First-principles data

According to SCAN, MnP-type PtSi has an average volume per atom of 14.8 Å^3/atom. In the lab, PtSi (Pnma) shows a volume of 14.95 Å³/atom (diffraction).
At the PBE level, NdAlGe (neodymium aluminum germanide) (space group I4<sub>1</sub>md) shows an average volume per atom of 22.5 Å^3/atom.